DFT results

O4 Si1 Ti1 in P2 by DFT (PBE) -> a 5.902 Å, lattice parameter b 5.398 Å, lattice constant c 9.359 Å, density 2.338 g cm⁻³, mean NN distance 1.691 Å, β (conventional cell) 90.04 deg
K1 Na1 Se1 in Pnma, substitutional Cd on the Na site, 12.5% Cd by DFT (PBE) -> a 8.157 Å, lattice parameter b 4.824 Å, lattice constant c 8.884 Å, ⟨dNN⟩ (dopant site, 4-fold coordination) 2.995 Å, volume change per atom 1.123 %
cubic SrTiO₃ in Pm3̄m, substitutional Ta on the Ti site, 1 in 7 by DFT (PBEsol) -> a 3.917 Å, ⟨dNN⟩ (dopant site, 6-fold coordination) 1.972 Å, volume change per atom 1.616 %
Ni in Fm-3m, Mn substituting for Ni, 1 in 27 by DFT (PBE) -> a 3.526 Å, ⟨dNN⟩ (dopant site, 12-fold coordination) 2.495 Å, volume change per atom 0.621 %
TaNbO5 in P2/m by DFT (PBE) -> a 3.861 Å, lattice parameter b 7.770 Å, lattice constant c 6.849 Å
ordered InP₀.₅Sb₀.₅ in P3m1 by DFT (PBEsol) -> a 4.355 Å, lattice constant c 7.199 Å, density 5.369 g cm⁻³, mean NN distance 2.615 Å, minimum interatomic distance 2.548 Å
alpha-Ga2O3 in R-3c by DFT (r2SCAN) -> a 4.998 Å, lattice constant c 13.47 Å; vs measured: a = 4.979, c = 13.429 Å (α (corundum type), 297 K, X-ray diffraction)
C1 Fe8 N1 in Fm3̄m, substitutional Ni on the Fe site (14-fold site), 12.5% Ni by DFT (PBE) -> a 7.553 Å, ⟨dNN⟩ (dopant site, 2-fold coordination) 1.868 Å, volume change per atom -0.916 %
WMo2ReS8 in Imm2, N substituting for S (site 4 of 4), 6.25% N by PBE+D3(BJ) -> a 3.128 Å, lattice parameter b 24.09 Å, lattice constant c 5.405 Å, ⟨dNN⟩ (dopant site, 3-fold coordination) 2.036 Å, volume change per atom -1.342 %
O9 Pb3 Ti2 Zr1 in Cmm2, substitutional Sb on the Ti site, 1 in 4 by DFT (PBE) -> a 5.627 Å, lattice parameter b 16.87 Å, lattice constant c 4.683 Å, mean distance between the dopant and the closest atom 1.956 Å, volume change per atom 3.534 %
L10 NiPd by DFT (PBEsol) -> a 2.663 Å, lattice constant c 3.557 Å, density 10.87 g cm⁻³, mean NN distance 2.590 Å, minimum interatomic distance 2.590 Å
Bi2TeI in R-3m, Cl substituting for Te, 25% Cl by r²SCAN+D3(BJ) -> a 4.441 Å, lattice constant c 53.17 Å, ⟨dNN⟩ (dopant site, 3-fold coordination) 2.829 Å, volume change per atom -1.228 %
S4 Sn1 Zr1 in P3m1 by PBE+D3(BJ) -> a 3.651 Å, lattice constant c 11.62 Å
Hf2SeTe3 in P3m1 by r²SCAN+rVV10 -> a 3.836 Å, lattice constant c 13.93 Å
Al1 O4 Ta1 in Cmmm by DFT (PBE) -> a 6.427 Å, lattice parameter b 6.573 Å, lattice constant c 3.001 Å, density 7.125 g cm⁻³, mean NN distance 1.958 Å, mean separation ⟨d⟩ between tantalum and its 6 closest neighbors 1.990 Å; vs measured: Al1 O4 Ta1 (alumotantite, Pbcn): density = 7.47 g/cm³
CdZn4S4Te in Cm by DFT (PBE) -> a 6.957 Å, lattice parameter b 4.017 Å, lattice constant c 16.67 Å
As1 Fe2 Li2 P1 in P4mm by DFT (PBEsol) -> a 3.701 Å, density 4.686 g cm⁻³, mean NN distance 2.369 Å, mean separation ⟨d⟩ between arsenic and its 4 closest neighbors 2.319 Å
Pd1 Se2 in Pa3̄ by DFT (PBEsol) -> a 6.153 Å, density 7.538 g cm⁻³, mean NN distance 2.492 Å, mean separation ⟨d⟩ between palladium and its 6 closest neighbors 2.571 Å; vs measured: Pd1 Se2 (distorted pyrite-type orthorhombic, Pbca): density = 6.77 g/cm³
In1 Mo3 Se3 in P6₃/m, substitutional Cl on the Se site, 8.33% Cl by DFT (r2SCAN) -> a 9.053 Å, lattice constant c 4.487 Å, ⟨dNN⟩ (dopant site, 4-fold coordination) 2.643 Å, volume change per atom 0.089 %
As1 B2 N1 in C2/m, substitutional O on the N site, under +3% of biaxial strain in the (010) plane (on the ordered crystal's own axes), 12.5% O by DFT (PBEsol) -> a 13.19 Å, lattice parameter b 2.598 Å, lattice constant c 5.507 Å, ⟨dNN⟩ (dopant site, 3-fold coordination) 1.555 Å, volume change per atom 0.478 %
Ti4GaAlC2 in P-6m2, Si substituting for C, 1 in 8 by DFT (PBEsol) -> a 3.089 Å, lattice constant c 13.50 Å, ⟨dNN⟩ (dopant site, 6-fold coordination) 2.304 Å, volume change per atom 3.363 %
Ge1 Si9 Sn2 in P31m by DFT (r2SCAN) -> a 6.883 Å, lattice constant c 6.582 Å
ScAlN2 in R-3m, Hf substituting for Sc, under +2% of biaxial strain in the (0001) plane ({111} on the underlying cubic axes), 1 in 8 by DFT (LDA) -> a 3.062 Å, lattice constant c 29.18 Å, ⟨dNN⟩ (dopant site, 6-fold coordination) 2.181 Å, volume change per atom 0.325 %
Al3 Ga1 In2 N6 in Cm, substitutional Hg on the Al site (site 3 of 3), 11.1% Hg by DFT (PBEsol) -> a 12.08 Å, lattice parameter b 3.276 Å, lattice constant c 7.837 Å, ⟨dNN⟩ (dopant site, 4-fold coordination) 2.250 Å, volume change per atom 2.593 %
TiSSe in P-6m2, Sb substituting for Se, 1 in 8 by PBE+D3(BJ) -> a 3.390 Å, lattice constant c 12.09 Å, ⟨dNN⟩ (dopant site, 3-fold coordination) 2.569 Å, volume change per atom 2.053 %
zinc-blende GaN in F-43m by DFT (PBE) -> a 4.549 Å, density 5.907 g cm⁻³, mean NN distance 1.970 Å, minimum interatomic distance 1.970 Å; vs measured: a = 4.5 Å (cubic), density = 6.095 g/cm³ (zincblende)
monoclinic HfO₂ in P2₁/c by DFT (PBE) -> a 5.141 Å, lattice parameter b 5.190 Å, lattice constant c 5.325 Å; vs measured: a = 5.116, b = 5.172, c = 5.295 Å (on the paper's own axes)
Rh3 W1 in P6₃/mmc by DFT (PBE) -> a 5.505 Å, lattice constant c 4.375 Å, density 14.25 g cm⁻³, mean NN distance 2.703 Å, minimum interatomic distance 2.703 Å; vs measured: a = 5.453, c = 4.35 Å (ε', D019 Ni3Sn-type)
ordered GeS₀.₅Se₀.₅ in Pmc2₁ by rev-vdW-DF2 -> a 3.787 Å, lattice parameter b 4.356 Å, lattice constant c 10.82 Å, density 4.769 g cm⁻³, mean NN distance 2.486 Å, average interlayer spacing 5.410 Å
As1 Sb3 Se6 in Cm by PBE+D3(BJ) -> a 6.863 Å, lattice parameter b 3.959 Å, lattice constant c 18.66 Å, density 6.032 g cm⁻³, mean NN distance 2.784 Å, mean separation ⟨d⟩ between arsenic and its 6 closest neighbors 2.749 Å
C1 Nb2 O1 in P6̄m2 by DFT (PBE) -> a 2.987 Å, lattice constant c 5.887 Å, density 7.805 g cm⁻³, mean NN distance 2.251 Å, minimum interatomic distance 2.234 Å
Nb1 S4 W1 in P6̄m2, substitutional Fe on the Nb site, 1 in 4 by PBE+D3(BJ) (remark: doubtful) -> a 3.187 Å, lattice constant c 11.96 Å, ⟨dNN⟩ (dopant site, 6-fold coordination) 2.318 Å, volume change per atom -2.525 %